{"compound": "zinc telluride (ZnTe)", "space_group": "P6422", "system": "(11-20) slab, thickness t = 7.8 Å", "method": "HSE06", "computed band gap [eV]": 1.3, "expt.": "bulk ZnTe (phase not stated): band gap = 2.25 eV (direct, mainly room-temperature values)"}
{"compound": "NaTl-type NaIn", "system": "(001) slab, thickness t = 7.4 Å", "method": "LDA", "computed band gap [eV]": 0.0}
{"compound": "AgZn3", "space_group": "P-6m2", "system": "(11-20) slab, thickness t = 8.6 Å", "method": "PBE", "computed band gap [eV]": 0.0, "expt.": "bulk Ag0.25Zn0.75 (alloy, P63/mmc): band gap = 0 eV (a metal, no gap)"}
{"compound": "ordered Sn0.25Si0.75", "space_group": "Fmm2", "system": "(010) slab, 9.6 Å thick hydrogen-passivated film", "method": "HSE06@PBE", "computed band gap [eV]": 1.3}
{"compound": "SnSi2Ge3", "space_group": "P3m1", "system": "(11-20) slab, 4.0 Å thick hydrogen-passivated film", "method": "WC", "remark": "doubtful: the step to a band edge, which was taken from another method's bands, may not hold here", "computed band gap [eV]": 2.1}
{"compound": "GaAl5Sb3As3", "space_group": "Pm", "method": "HSE06@PBE", "computed band gap [eV]": 1.2}
{"compound": "zinc germanium nitride (ZnGeN2)", "space_group": "P21/c", "system": "(010) slab, thickness t = 6.4 Å", "method": "RPBE", "computed band gap [eV]": 1.7, "expt.": "bulk ZnGeN2 (orthorhombic, Pna21): band gap = 3.3 eV"}
{"compound": "InAlS3", "space_group": "Cm", "method": "revPBE+D3(BJ)", "computed band gap [eV]": 1.2}
{"compound": "ordered Sc0.75Al0.25N", "space_group": "C2/m", "system": "(010) slab, thickness t = 7.7 Å", "method": "LDA", "computed band gap [eV]": 0.5}
{"compound": "ordered Ga0.8Al0.2P", "space_group": "Imm2", "system": "(010) slab, thickness t = 9.7 Å", "method": "LDA", "computed band gap [eV]": 1.0}
{"compound": "ordered AlTe0.5Se0.5", "space_group": "P-6m2", "method": "B3PW91", "computed band gap [eV]": 1.9}
{"compound": "InGa2Al2Sb2As3", "space_group": "Cm", "method": "HSE06@PBE", "computed band gap [eV]": 0.8}
{"compound": "Sn3ZnO4", "space_group": "Pmm2", "method": "HSE06@PBE", "computed band gap [eV]": 1.0}
{"compound": "ordered W0.5Mo0.5Se2", "space_group": "Pmmn", "system": "free-standing 2D crystal, 2L", "method": "PBE+D3(BJ)", "computed band gap [eV]": 1.1, "expt.": "W0.5Mo0.5Se2 (monolayer, P63/mmc): optical gap = 1.57 eV (monolayer, 300 K, photoluminescence)"}
{"compound": "HfGeSi2N4O2", "space_group": "P1", "method": "HSE06@PBE", "computed band gap [eV]": 5.1}
{"compound": "monoclinic gallium(III) sulfide", "method": "HSE06@PBE", "computed band gap [eV]": 2.8, "expt.": "band gap = 3.4 eV"}
{"compound": "In5GaTe3Se3", "space_group": "Cm", "system": "sheet, 2 layers", "method": "r2SCAN+D3(BJ)", "computed band gap [eV]": 1.4}
{"compound": "In2TeSe", "space_group": "R3m", "system": "sheet, 1 layer", "method": "HSE06@PBE", "computed band gap [eV]": 1.8}
{"compound": "CaZn2AsSb", "space_group": "P3m1", "system": "(11-20) slab, thickness t = 4.3 Å", "method": "PBEsol", "computed band gap [eV]": 1.5}
{"compound": "Ga2CS", "space_group": "R3m", "system": "(11-20) slab, thickness t = 10.5 Å", "method": "HSE06", "computed band gap [eV]": 1.9}
{"compound": "ordered MgSi0.5Ge0.5O3", "space_group": "R3", "method": "PBE", "computed band gap [eV]": 4.4}
{"compound": "potassium phosphide (K3P)", "space_group": "P63/mmc", "method": "PBEsol", "computed band gap [eV]": 0.2}
{"compound": "Al2InGa3Sb6", "space_group": "Cm", "method": "LDA", "computed band gap [eV]": 0.0}
{"compound": "ordered NiGe0.5Si0.5", "space_group": "P21/m", "system": "(001) slab, thickness t = 17.0 Å", "method": "PBE", "computed band gap [eV]": 0.0}
{"compound": "hexagonal Na3Sb", "space_group": "P63/mmc", "system": "(0001) surface, 14.2 Å film", "method": "HSE06", "computed band gap [eV]": 1.1, "expt.": "Na3Sb (hexagonal, Na3As type, P63/mmc): band gap = 1.1 eV (n-type)"}
{"compound": "WTiO4", "space_group": "I-4m2", "method": "PBE", "computed band gap [eV]": 0.0}
{"compound": "HfSeTe", "space_group": "Cm", "system": "free-standing 2D crystal, 2L", "method": "r2SCAN+rVV10", "computed band gap [eV]": 0.0}
{"compound": "vacancy-ordered double perovskite cesium tellurium bromide", "method": "PBEsol", "computed band gap [eV]": 1.8, "expt.": "optical gap = 2.2 eV (optical)"}
{"compound": "titanium aluminide (TiAl)", "space_group": "P-6m2", "system": "(11-20) slab, thickness t = 7.2 Å", "method": "PBE", "computed band gap [eV]": 0.0, "expt.": "bulk TiAl (P4/mmm): band gap = 0 eV (metallic, no gap)"}
{"compound": "TiNi2AuZn2", "space_group": "P4mm", "system": "(110) slab, thickness t = 4.2 Å", "method": "PBE", "computed band gap [eV]": 0.0}
{"compound": "scheelite-type zirconium germanate", "system": "(001) slab, thickness t = 13.2 Å", "method": "PBEsol", "computed band gap [eV]": 3.9}
{"compound": "hexagonal diamond silicon", "space_group": "P63/mmc", "system": "(10-11) slab, 10.3 Å thick hydrogen-passivated film", "method": "PW91", "computed band gap [eV]": 0.8, "expt.": "bulk Si (4-layer polytype, P63/mmc): band gap = 1.2 eV (optical transmission)"}